Ba6N3H2Br in C2/m; DFT-r2SCAN; density: 4.94 g/cm³; energy above competing phases: 42 meV/atom; cohesive energy: 3.61 eV/atom
lithium vanadium oxide Li3V5O8 in R-3m; DFT-r2SCAN; formation energy: -2.50 eV per atom
FeCo14Ga intermetallic in Cmmm; r2SCAN+DMFT at 600 K with a fixed double counting, paramagnetic; paramagnet's gap by DMFT: 0.0 eV; largest instantaneous local moment along one axis by DMFT: 2.67 μB; paramagnet's largest lasting local moment along one axis by DMFT: 2.39 μB
lithium iron titanium oxide Li2FeTi3O8 in R3m; DFT-r2SCAN; calculated band gap: 0.00 eV
MnPt3Cu4 in Immm; DFT-r2SCAN; shear modulus: 68 GPa; Young's modulus: 181 GPa
gadolinium bismuth oxide Gd3BiO3 in C2/m; DFT-r2SCAN; bulk modulus: 98 GPa
InSiS3 in P-31m; r2SCAN+rVV10; bulk modulus: 36 GPa
MnP-type iron monophosphide in Pnma; DFT-r2SCAN; volume: 11.3 Å³ per atom; vs measured: volume = 11.80 Å³/atom (diffraction)
Sc2Ru intermetallic in I4/mcm; r2SCAN+DMFT at 600 K with a fixed double counting, paramagnetic; paramagnet's gap by DMFT: 0.0 eV; mass enhancement by DMFT: 1.00; electronic heat capacity coefficient γ by DMFT, per formula unit: 4.2 mJ/(mol K²); largest instantaneous local moment along one axis by DMFT: 1.40 μB; paramagnet's largest lasting local moment along one axis by DMFT: 0.00 μB
lutetium scandium manganese silicide LuSc3Mn4Si4 in Pm; DFT-r2SCAN; magnetic moment: 0.00 μB per atom
indium telluride In3Te2 in R-3m; r2SCAN+rVV10; volume: 30.3 Å³ per atom
zinc ruthenium oxide ZnRuO4 in Cmmm, (100) surface; DFT-r2SCAN; work function: 6.74 eV
Ba2TiOF6 in Cc; TASK; calculated band gap: 4.86 eV
titanium niobium silicide Ti2NbSi in Cmcm; DFT-r2SCAN; volume: 16.3 Å³ per atom
CaGeTe2 in Pm; r2SCAN+rVV10; bulk modulus: 35 GPa
lithium calcium nitride LiCaN in Pnma, (100) surface; DFT-r2SCAN; surface energy: 0.91 J/m²